Crystal & Symmetry & lab value & Theory & Result \\
\hline
K₄TlCl₅ & I4/m & - & r2SCAN shifted to the HSE06 gap with spin–orbit coupling & refractive index for 589 nm light polarised normal to the c axis 1.70; c-axis refractive index at 589 nm 1.74 \\
PbSb2O6-type SrSb₂O₆ & - & - & DFT (r2SCAN) & C11 240 GPa; C12 111 GPa; C13 53.3 GPa; C33 107 GPa; C44 41.8 GPa; C15 15.5 GPa \\
SrPt₂O₄ & P1̄ & - & DFT (r2SCAN) & N_4d(E_F) of Sr in states/(eV·Sr atom) 0.023; N_5d(E_F) of Pt in states/(eV·Pt atom) 0.34; N_2p(E_F) of O in states/(eV·O atom) 0.15 \\
InPO₄ & C222₁ & InPO4 (orthorhombic, Cmcm): band gap 4.5 eV & hybrid DFT (HSE06) & calculated direct gap E_g^dir 5.19 eV; calculated energy gap including spin-orbit interaction 4.79 eV \\
C₁₁H₁₉Cl₄N₃O₂Sn & P1̄ & - & r2SCAN+rVV10 & formation enthalpy -0.38 eV/atom \\
Li2B2O4(OH)4 & P21/c & - & r2SCAN with spin–orbit coupling & valence-band spin-splitting energy 0.00 meV; linear-in-k valence-band spin-splitting parameter 0.00 eV Å; spin splitting of the conduction band 0.00 meV; conduction band spin splitting parameter α_c 0.00 eV Å \\
BaTeO₃ & P2₁/c & band gap 4.2 eV (powder, diffuse reflectance) & DFT (r2SCAN) & electronic band gap at the r2SCAN level without SOC 4.25 eV \\
BiCuGe2S6 & C2/c & - & DFT (r2SCAN) & average volume of bismuth atoms by Bader partitioning 22.7 Å3; average volume of copper atoms by Bader partitioning 15.0 Å3; average volume of germanium atoms by Bader partitioning 13.5 Å3; average volume of sulfur atoms by Bader partitioning 27.6 Å3 \\
LaAcInN₃ & P2₁/m & - & DFT (r2SCAN) & main component V_zz of the EFG tensor at La -16.0 ×10²¹ V/m²; asymmetry parameter η of the La EFG tensor 0.28; magnitude of the La quadrupole coupling constant 79.9 MHz; frequency of the uppermost La NQR line 17.0 MHz; main component V_zz of the EFG tensor at In 9.55 ×10²¹ V/m²; asymmetry parameter η of the In EFG tensor 0.59 \\
MoRh₂Pd & Pmmn & - & DFT (r2SCAN) & resistivity × MFP, worst axis 19.6 ×10⁻¹⁶ Ω m² \\
NbFeGe & Amm2 & - & DFT (r2SCAN) & average partial charge on niobium by Bader partitioning 1.05 e; average partial charge on iron by Bader partitioning 0.00 e; average partial charge on germanium by Bader partitioning -1.04 e \\
Y2ReO5 & I4/m & - & DFT (r2SCAN) & mean atomic volume 13.1 Å³/atom \\